Simulation summary

Calculations on orthorhombic Al₄As₂PSb (Amm2, no. 38) with r²SCANh yield a calculated smallest direct gap of 1.576 eV.
Calculations on HoGdAl6 (P63/mmc) with PBE+U yield a formation enthalpy of -0.41 eV per atom.
With GGA-PBE, we obtain for LiBa6Sc (P-6m2) an atomic volume of 51.1 Å^3/atom.
Calculations on rhombohedral CdHg₄S₄Te (R3m, no. 160) with GGA-PBEsol yield an atomic volume of 27.5 Å^3/atom.
With vdW-DF-cx, we obtain for rhombohedral Bi₂FeO₆Ru (R3, no. 146) (+3% isotropic strain within the (0001) plane) a density of states N(E) averaged over approximately EF ± 0.2 eV of 0.591 states/eV per atom, a spin polarization P close to the Fermi level of 27.12 % and a highest spin moment of any atom of 3.575 μB.
Calculations on trigonal barium silicide (-3% isotropic strain within the (0001) plane) with r²SCAN yield an atomic volume of 24.5 Å^3/atom. Measurements on unstrained BaSi2 (P-3m1) find a volume of 25.20 Å³/atom (diffraction).
Calculations on tetragonal HfO₈Si₂Sn (I4̄m2, no. 119) (-3.6% biaxial strain in (001), no Poisson relaxation) with GGA-PBE yield a mean nearest-neighbour distance of 1.688 Å, a shortest bond length from Si to its first coordination sphere of 1.614 Å and a largest Si–ligand distance in the first coordination shell of 1.622 Å.
With PBE+D3(BJ), we obtain for In4GaBi5 (R3m) (remark: doubtful) a density of states N(E) averaged over approximately EF ± 0.2 eV of 0.109 states/eV per atom.
With GGA-PBE, we obtain for monoclinic BrClH₄MnO₂ (Cm, no. 8) a length of lattice vector a of 8.337 Å, a b lattice parameter of 8.818 Å, a length of lattice vector c of 3.852 Å, a ρ_calc of 2.511 g/cm³, a mean nearest-neighbour distance of 1.409 Å and a conventional unit cell angle β of 105.5 degrees.
Calculations on orthorhombic Mo₃S₈W (Imm2, no. 44) (+0.75% [001] uniaxial strain) with PBE+D3(BJ) (remark: doubtful) yield a conduction-band effective mass of 0.58 m_e.
With GGA-PBEsol, we obtain for a sheet of WSSe (+1% biaxial strain in its plane) (remark: doubtful) an ionization energy of 5.10 eV.
With MACE-MPA-0 (machine-learned potential), we obtain for orthorhombic S₅Ta₂ (Pmm2, no. 25) (remark: without LO-TO splitting) a highest optical phonon frequency at Γ of 390 cm⁻¹.
Calculations on cubic AlBiO₆Pb₂ (Fm3̄m, no. 225) (6 GPa) with SCAN yield an atomic volume of 12.3 Å^3/atom.
Calculations on β-tungsten monoboride with GGA-PBE yield a density of states N(E) averaged over approximately EF ± 0.2 eV of 0.399 states/eV per atom and an average Fermi velocity of 6.666 10⁵ m/s.
Calculations on rhombohedral CNNbZr (R3m, no. 160) (10 GPa) with LAK yield a density of states N(E) averaged over approximately EF ± 0.2 eV of 0.307 states/eV per atom and an average Fermi velocity of 7.017 10⁵ m/s.
Calculations on monoclinic CsInSe₃ (P2₁/c, no. 14) with WC (remark: doubtful: it includes the strain energy of another functional's geometry) yield a formation enthalpy of -0.71 eV per atom.
With r²SCAN+D3(BJ), we obtain for Al6N5P (Cm) (remark: doubtful: it includes the strain energy of another functional's geometry) a formation enthalpy of -1.30 eV per atom.
With GGA-PBE, we obtain for rhombohedral Mg₃O₈Si₂Zn (R3̄m, no. 166) (+2.4% isotropic strain within the (0001) plane) a lattice strain Δd/d0 of the (0001) planes of -1.389 %.
Calculations on orthorhombic CaO₉Pb₂Zr₃ (Amm2, no. 38) with HSE06@PBE yield a calculated smallest direct gap of 4.460 eV.
With vdW-DF-cx, we obtain for tetragonal AgMn₃N (P4̄m2, no. 115) (+2% isotropic strain within the (001) plane) a total magnetic moment per atom of 0.00 Bohr magnetons per atom.
With revPBE, we obtain for tetragonal Hf₄N₅Nb (I4/mmm, no. 139) (remark: doubtful) a density of states N(E) averaged over approximately EF ± 0.2 eV of 0.333 states/eV per atom.
With GGA-PBE, we obtain for monoclinic In₄SSeTe₂ (Pm, no. 6) a conduction-band effective mass of 0.24 m_e.
Calculations on tetragonal TaP (tantalum monophosphide) (I4₁md, no. 109) (-0.8% [100] uniaxial strain) with GGA-PBEsol yield a strain energy per atom of 0.835 meV atom⁻¹ and a longitudinal stress in uniaxial tension (+) or compression (−) of -2.063 GPa.
With GGA-PBEsol, we obtain for NiCu2Al (F-43m) a length of lattice vector a of 5.705 Å, a ρ_calc of 7.612 g/cm³, a mean nearest-neighbour distance of 2.470 Å, a shortest bond length from Al to its first coordination sphere of 2.470 Å and a largest Al–ligand distance in the first coordination shell of 2.470 Å.